Computed values

## tetragonal CaLaZn (I4mm), (110) facet, 10.2 Å film
SG4 results
mean density of states in a window of roughly ±0.2 eV centred on EF: 1.187 states/eV per atom

## demicheleite-(Cl) (bismuth thiochloride), neutral Ar interstitial defect, 24-atom cell
HSE06@PBE results
calculated widest DOS gap near the Fermi level EF: 2.520 eV
calculated electronic gap between occupied and empty levels: 2.520 eV
lab value: undoped BiSCl (Pnma): band gap 1.89 eV (experimental value quoted from Springer Materials)

## La2AuCu4Sn3 (C222), Cd substituting for Cu (site 1 of 3), 1 in 12
DFT-PBEsol results
substitution energy E_sub: 0.19 eV

## beta-indium(II) selenide (P63/mmc), Te substituting for Se, 1 in 16
DD-RSH-CAM results
calculated widest DOS gap near the Fermi level EF: 1.504 eV
calculated electronic gap between occupied and empty levels: 1.504 eV
lab value: undoped InSe (P63/mmc): band gap 1.34 eV (12 K, photoluminescence)

## rhombohedral Cd3Se7Zn4 (R3), Hg substituting for Cd, 1 in 6
DFT (LDA) results
calculated widest DOS gap near the Fermi level EF: 0.522 eV
calculated electronic gap between occupied and empty levels: 0.522 eV

## rhombohedral Cu3S8Ti3 (R-3m)
N12 results
volume per atom: 17.0 Å3/atom

## Ni3Cu4 (I4/mmm), neutral H interstitial, 35-atom cell, Cu-rich
DFT (r2SCAN) results
defect formation energy: 0.11 eV

## triclinic MnS4Sb2 (P-1), Cl substituting for S (site 2 of 4), 1 in 16
TM results
remark: not the ground state; doubtful: the moment doesn't fit the electron count, so bands are partly filled on this k-mesh
net spin magnetization integrated over the cell: 20.18 μ_B
highest spin magnetic moment among all atomic sites: 4.314 μ_B

## Ti3Si2 (P4/mbm), neutral Ti vacancy (6-fold site), 30-atom cell
DFT-PBEsol results
mean density of states in a window of roughly ±0.4 eV centred on EF: 0.821 states/eV per atom

## LuScS2Br2 (Pmm2), sheet, 2 layers
r2SCAN+D3(BJ) results
nearest-neighbor distance averaged over all atoms: 2.632 Å
thickness between the outermost atoms: 13.99 Å
mean interlayer distance: 8.047 Å

## rhombohedral tetraaluminium tricarbide, Sb substituting for Al (site 1 of 2), 1 in 28
optB88-vdW results
remark: doubtful: it includes the strain energy of another functional's geometry
substitution energy E_sub: 6.24 eV

## FePt2 (I4/mmm), (001) surface, 22.6 Å film
hybrid DFT (HSE06) results
remark: doubtful: it includes the strain energy of another functional's geometry
specific surface energy: 1.46 J/m^2